DFT results

Calculations on neutral antisite Mo on the Rh sublattice (next to 2 Mo and 10 Rh) in Mo1 Rh7 [Fm-3m] (32-atom cell, Rh-rich growth conditions) with GGA-PBEsol yield a formation energy of 0.4 eV.
Calculations on Ba2 Ca1 F6 [Immm] with PET-MAD-S 1.6 (machine-learned potential) yield an atomic volume of 18 Å^3/atom.
With HSE06+D3(BJ), we obtain for W at the Nb position (site 3 of 3) in 4H-niobium diselenide (1 out of 12) a density of electronic states g(E) within roughly 0.4 eV on either side of the Fermi level of 0.568 states/eV per atom.
Calculations on Sn at the Te position in magnesium telluride [F-43m] (1 out of 27) with r²SCAN yield a calculated largest Eg near the Fermi energy of 1.488 eV and a calculated E_gap (HOMO-LUMO) of 0.000 eV. In the lab, undoped MgTe (F-43m) shows a band gap of 3.6 eV.
Calculations on ordered InTe0.5Se0.5 [Cm] with rVV10 (remark: doubtful: it relaxed to a cell whose proportions differ from the given one's by over 8%) yield an atomic volume of 31 Å^3/atom.
With r²SCAN, we obtain for a neutral vacant Ta site (site 2 of 2) in C7 Hf3 Ta4 [C2/m] (simulation box of 42 atoms) a density of electronic states g(E) within roughly 0.4 eV on either side of the Fermi level of 0.194 states/eV per atom.
Calculations on the (11-20) surface of Mg4PtSi2 [R-3m] (4.4 Å film) with HSE yield a WF of 3.6 eV.
With GGA-PBEsol, we obtain for Co1 Rh1 Se4 Ti1 (010) [Cm] (7.0 Å thick film) a surface energy per unit area of 0.8 J m-2.
With r²SCAN, we obtain for As1 Cu1 S1 Si1 [R3m] an electron band mass of 0.25 m0.
With r2SCAN+rVV10, we obtain for a neutral Mo-on-Te antisite (site 2 of 5) in WMo3Se3Te5 [P1] (24-atom cell, from the pure elements) a formation energy of 4.3 eV.
With r²SCAN, we obtain for Bi substituting for Te (site 2 of 4) in BaCu6SeTe6 [P2] (1 in 12) a substitution energy of 1.1 eV.
With r²SCAN, we obtain for Ir4ZnSn7 [Amm2] (middle pair) (remark: doubtful) a pair binding energy (negative = bound) of 0.062 eV.
With r²SCAN, we obtain for W at the Zr position (next to 12 Cr and 4 Zr) in Al1 Cr8 Zr3 [P3m1] (1 out of 9) a density of electronic states g(E) within roughly 0.4 eV on either side of the Fermi level of 0.908 states/eV per atom.
With HSE, we obtain for the (10-11) surface of Pd2AuSn4 [R-3m] (11.2 Å film) (remark: doubtful) a WF of 4.4 eV.
Calculations on a (010) film of LaNi2Zn5 (about 7 Å thick (on the ordered crystal's own axes), with Mg for the outermost Zn) with GGA-PBEsol yield a WF of 3.2 eV.
With HSE, we obtain for Sc5AsTe5 [C2/m] a density of electronic states g(E) within roughly 0.4 eV on either side of the Fermi level of 0.309 states/eV per atom.
Calculations on the (110) surface of CaPtZn3 [Cmcm] (10.3 Å film) with HSE yield a density of electronic states g(E) within roughly 0.2 eV on either side of the Fermi level of 0.330 states/eV per atom.
With HSE, we obtain for a thin film exposing the (001) face of Bi2 Ga1 In6 (thickness t ≈ 8 Å (ordered-cell indices), Hg substitution at the outermost In sites) a calculated band gap of 0.0 eV.
With r2SCAN+D3(BJ), we obtain for scheelite-type scandium vanadate (001) (10.5 Å thick film) a surface energy per unit area of 0.9 J m-2.
With r²SCAN, we obtain for Br substituting for S in Ba4SSe3 [Pmmm] (1 in 4) a lattice parameter a of 4.670 angstrom, a lattice constant b of 6.604 angstrom, a cell length c of 9.328 angstrom, an average bond length at the dopant site (6 nearest neighbors) of 3.421 angstrom and a ΔV_atom/V_atom of 0.403 %.
With r²SCAN, we obtain for ordered Pt3Si0.75Ge0.25 [P-42m] a calculated band gap of 0.0 eV.
Calculations on Ba1 Ca4 O6 Sr1 [C2/m] with GGA-PBEsol yield an atomic volume of 15 Å^3/atom.
Calculations on neutral antisite Hf on the Te sublattice in Hf1 Te1 [P-6m2] (simulation box of 36 atoms) with r²SCAN yield a density of electronic states g(E) within roughly 0.4 eV on either side of the Fermi level of 0.358 states/eV per atom.
With r²SCAN, we obtain for Cl at the O position (5-fold site) in Al2 O7 Rb2 Sb2 [P-3m1] (1 out of 14) a substitution energy of 2.8 eV.